{"formula": "tetragonal lithium aluminum telluride (LiAlTe2)", "sg": "I-42d", "xc": "DFT (PBEsol)", "density [g/cc]": 4.064, "average nearest-neighbor distance [Å]": 2.653, "lattice parameter along the a axis [Å]": 6.341, "c [Å]": 11.75, "⟨d⟩ from the Al site to its 4 NNs [Å]": 2.624, "experimental value": "a = 6.351, c = 11.691 Å"}
{"formula": "cubic AgCuAl2 intermetallic", "sg": "Fm-3m", "xc": "DFT (PBEsol)", "density [g/cc]": 6.411, "average nearest-neighbor distance [Å]": 2.666, "lattice parameter along the a axis [Å]": 6.158, "⟨d⟩ from the Ag site to its 8 NNs [Å]": 2.666}
{"formula": "trigonal CaSr2Bi2 intermetallic", "sg": "P-3m1", "xc": "DFT (PBEsol)", "density [g/cc]": 5.609, "average nearest-neighbor distance [Å]": 3.331, "lattice parameter along the a axis [Å]": 5.535, "c [Å]": 7.065, "⟨d⟩ from the Sr site to its 4 NNs [Å]": 3.329}
{"formula": "cubic NbMo intermetallic", "sg": "Pm-3m", "xc": "DFT (PBEsol)", "density [g/cc]": 9.618, "average nearest-neighbor distance [Å]": 2.767, "lattice parameter along the a axis [Å]": 3.195, "⟨d⟩ from the Mo site to its 12 NNs [Å]": 2.909}
{"formula": "C15 Laves phase BaPd2", "sg": "Fd-3m", "xc": "DFT (PBEsol)", "density [g/cc]": 9.439, "average nearest-neighbor distance [Å]": 2.953, "lattice parameter along the a axis [Å]": 7.899, "⟨d⟩ from the Pd site to its 6 NNs [Å]": 2.793, "experimental value": "a = 7.937 Å (MgCu2 type)"}
{"formula": "zinc-blende cadmium telluride", "case": "+3% (001) biaxial strain", "xc": "DFT (PBEsol)", "density [g/cc]": 5.789, "average nearest-neighbor distance [Å]": 2.820, "shortest Cd–neighbor distance in the first coordination shell [Å]": 2.820, "maximum first-shell bond length around cadmium [Å]": 2.820, "strain component in the direction normal to (001) [%]": -4.155, "experimental value": "unstrained CdTe (F-43m): density = 5.85 g/cm³ (300 K)"}
{"formula": "rhombohedral CdZnSSe", "sg": "R3m", "xc": "DFT (PBEsol)", "density [g/cc]": 5.115, "average nearest-neighbor distance [Å]": 2.439, "lattice parameter along the a axis [Å]": 4.016, "c [Å]": 20.14, "⟨d⟩ from the Cd site to its 4 NNs [Å]": 2.560}
{"formula": "cubic indium phosphide", "sg": "F-43m", "case": "under uniaxial strain of -3% in the [001] direction", "xc": "DFT (PBEsol)", "density [g/cc]": 4.819, "average nearest-neighbor distance [Å]": 2.537, "shortest In–neighbor distance in the first coordination shell [Å]": 2.537, "maximum first-shell bond length around indium [Å]": 2.537, "mean lateral strain ε_lat [%]": 1.106, "experimental value": "unstrained InP (F-43m): density = 4.787 g/cm³ (300 K)"}
{"formula": "tetragonal MoSiAs", "sg": "P4/nmm", "xc": "DFT (PBEsol)", "density [g/cc]": 7.295, "average nearest-neighbor distance [Å]": 2.548, "lattice parameter along the a axis [Å]": 3.439, "c [Å]": 7.657, "⟨d⟩ from the Mo site to its 9 NNs [Å]": 2.629}
{"formula": "cubic HfPtSi (hafnium platinum silicide)", "sg": "F-43m", "xc": "DFT (PBEsol)", "density [g/cc]": 12.13, "average nearest-neighbor distance [Å]": 2.614, "lattice parameter along the a axis [Å]": 6.036, "⟨d⟩ from the Pt site to its 8 NNs [Å]": 2.614}
{"formula": "B2 cobalt aluminide", "sg": "Pm-3m", "xc": "DFT (PBEsol)", "density [g/cc]": 6.344, "average nearest-neighbor distance [Å]": 2.444, "lattice parameter along the a axis [Å]": 2.823, "average distance from Co to its 8 nearest neighbors [Å]": 2.444, "experimental value": "density = 6.04 g/cm³ (given as specific gravity), a = 2.864 Å (β, CsCl type)"}
{"formula": "cubic boron nitride (BN)", "sg": "F-43m", "case": "under uniaxial strain of -3% in the [110] direction", "xc": "DFT (PBEsol)", "density [g/cc]": 3.596, "average nearest-neighbor distance [Å]": 1.537, "shortest B–neighbor distance in the first coordination shell [Å]": 1.537, "maximum first-shell bond length around boron [Å]": 1.563, "mean lateral strain ε_lat [%]": 0.328, "experimental value": "unstrained BN (zincblende, F-43m): density = 3.45 g/cm³ (experimental, not X-ray)"}
{"formula": "alpha-zirconium", "sg": "P6_3/mmc", "xc": "DFT (PBEsol)", "density [g/cc]": 6.736, "average nearest-neighbor distance [Å]": 3.152, "lattice parameter along the a axis [Å]": 3.185, "c [Å]": 5.119, "⟨d⟩ from the Zr site to its 12 NNs [Å]": 3.168, "experimental value": "density = 6.53 g/cm³ (hcp, 298 K, uncertain), a = 3.23, c = 5.14 Å (α)"}
{"formula": "alpha-alane", "xc": "DFT (PBEsol)", "density [g/cc]": 1.562, "average nearest-neighbor distance [Å]": 1.724, "lattice parameter along the a axis [Å]": 4.334, "c [Å]": 11.77, "⟨d⟩ from the H site to its 2 NNs [Å]": 1.724, "experimental value": "density = 1.48 g/cm³, a = 4.449, c = 11.804 Å (powder)"}
{"formula": "hexagonal molybdenum disilicide", "xc": "r2SCAN meta-GGA", "density [g/cc]": 6.322, "average nearest-neighbor distance [Å]": 2.556, "lattice parameter along the a axis [Å]": 4.587, "c [Å]": 6.579, "⟨d⟩ from the Mo site to its 10 NNs [Å]": 2.616, "experimental value": "density = 6.32 g/cm³ (β, CrSi2 type), a = 4.642 Å (CrSi2 type (C40), high-temperature)"}
{"formula": "gamma-silver iodide", "xc": "r2SCAN meta-GGA", "density [g/cc]": 5.499, "average nearest-neighbor distance [Å]": 2.845, "lattice parameter along the a axis [Å]": 6.570, "⟨d⟩ from the Ag site to its 4 NNs [Å]": 2.845, "experimental value": "density = 5.67 g/cm³ (miersite, calculated from X-ray cell), a = 6.499 Å (γ, zinc blende, 298 K)"}